First-principles data

Q: What does PET-OMAD-S+D3(BJ) (machine-learned potential) give for 2H-tungsten diselenide (ε_[11-20] = +3%, uniaxial)?
A: The average lattice thermal conductivity at 300 K is 39.26 W/(m K), the 300 K lattice thermal conductivity (LTC) transverse to the c axis is 56.41 W/(m K), the lattice thermal conductivity in the c direction at 300 K is 4.952 W/(m K) and the orientation-averaged phonon thermal conductivity at 300 K for isotopically pure material is 42.82 W/(m K).
Measurements on unstrained WSe2 (P63/mmc) find a thermal conductivity of 40 W/(m K) (in the basal plane, 295 K, time-domain thermoreflectance) and a thermal conductivity of 2.2 W/(m K) (along c, 295 K, time-domain thermoreflectance).